{"formula": "TiSi2O6", "sg": "C2/c", "xc": "PET-MAD-S 1.6 (machine-learned potential)", "cell volume per atom [Å3/atom]": 11.7}
{"formula": "Ti3WCN", "sg": "Imm2", "xc": "PET-OMat-S (machine-learned potential)", "cell volume per atom [Å3/atom]": 12.8}
{"formula": "In2TeSe", "sg": "P63mc", "xc": "rev-vdW-DF2", "cell volume per atom [Å3/atom]": 33.2}
{"formula": "HfTi2N3", "sg": "I4/mmm", "xc": "PBEsol", "cell volume per atom [Å3/atom]": 10.1}
{"formula": "GaAlO3", "sg": "R3", "xc": "LDA", "cell volume per atom [Å3/atom]": 9.3}
{"formula": "Sr2TiNbO6", "sg": "P4/mmm", "xc": "PBEsol", "cell volume per atom [Å3/atom]": 12.4}
{"formula": "WPt", "sg": "P4/mmm", "xc": "EAM (force field)", "cell volume per atom [Å3/atom]": 16.6}
{"formula": "SnGeBi4Te8", "sg": "Cm", "xc": "PBE+D3(BJ)", "cell volume per atom [Å3/atom]": 32.3}
{"formula": "moganite (SiO2)", "sg": "C2/c", "xc": "PBEsol", "cell volume per atom [Å3/atom]": 13.0, "measured": "volume = 12.67 Å³/atom (298 K, diffraction)"}
{"formula": "MgNiCr2O8", "sg": "C2/m", "xc": "MACE-MPA-0 (machine-learned potential)", "cell volume per atom [Å3/atom]": 12.5}
{"formula": "B2 ScCu", "sg": "Pm-3m", "xc": "PBE", "cell volume per atom [Å3/atom]": 17.2, "measured": "volume = 17.26 Å³/atom (diffraction)"}
{"formula": "InGa2As3", "sg": "Cm", "xc": "LDA", "cell volume per atom [Å3/atom]": 24.3}
{"formula": "Lu2O3", "sg": "R-3c", "xc": "r2SCAN", "cell volume per atom [Å3/atom]": 13.6, "measured": "Lu2O3 (I213): volume = 13.94 Å³/atom (diffraction)"}
{"formula": "PtNiSi2", "sg": "Pmc21", "xc": "PET-MAD-S 1.6 (machine-learned potential)", "cell volume per atom [Å3/atom]": 13.4}
{"formula": "θ-Al2O3", "sg": "C2/m", "xc": "rigid-ion Morse (force field)", "cell volume per atom [Å3/atom]": 8.9, "measured": "volume = 9.37 Å³/atom (diffraction)"}
{"formula": "Ta3S4", "sg": "C2/m", "xc": "MACE-MPA-0 (machine-learned potential)", "cell volume per atom [Å3/atom]": 17.4}
{"formula": "β-TaNO", "sg": "P21/c", "xc": "LDA", "cell volume per atom [Å3/atom]": 10.4, "measured": "volume = 10.66 Å³/atom (diffraction)"}
{"formula": "CdHg3STe3", "sg": "R3m", "xc": "PBEsol", "cell volume per atom [Å3/atom]": 32.1}
{"formula": "Hf2ZrTiO8", "sg": "C222", "xc": "PBEsol+U", "cell volume per atom [Å3/atom]": 13.4}
{"formula": "orthorhombic LiInSe2", "xc": "PBE", "cell volume per atom [Å3/atom]": 27.1}
{"formula": "Ag", "xc": "LDA", "cell volume per atom [Å3/atom]": 16.0, "measured": "volume = 17.05 Å³/atom (293 K, diffraction)"}
{"formula": "half-Heusler LuNiSb", "sg": "F-43m", "xc": "PET-OMat-S (machine-learned potential)", "cell volume per atom [Å3/atom]": 20.4, "measured": "volume = 20.04 Å³/atom (diffraction)"}
{"formula": "B1 LaSb", "xc": "PBEsol", "cell volume per atom [Å3/atom]": 33.6, "measured": "volume = 34.17 Å³/atom (diffraction)"}
{"formula": "pyrite IrO2", "xc": "PBEsol", "cell volume per atom [Å3/atom]": 9.6, "measured": "IrO2 (P42/mnm): volume = 10.68 Å³/atom (diffraction)"}